zinc-blende aluminum antimonide(110), 8.8 Å thick film / r²SCAN / valence band maximum below the vacuum level: 5.12 eV; vs measured: ionisation energy 5.22 eV ((110) face)
GaInSSe (R3m), 2D sheet, 1L / r2SCAN+D3(BJ) (remark: doubtful) / valence band maximum below the vacuum level: 6.11 eV